Simulation summary

Within r2SCAN meta-GGA, B2 MgAu (space group Pm-3m) is found to have a mean atomic volume of 17.5 Å³ per atom. As measured, it has a volume of 17.48 Å³/atom (diffraction).
Mg8Sc15SbO32 (space group #166) was studied in r²SCAN0, where its E_form equals -3.48 eV/atom.
Within HSE06 hybrid DFT, CuAl3P2Se2 (space group P-4m2) is found to have an E_form of -0.77 eV/atom.
a (211)-oriented SrPd4Si2 surface (space group #136) was studied in r2SCAN meta-GGA, where its surface energy γ equals 1.11 J m-2.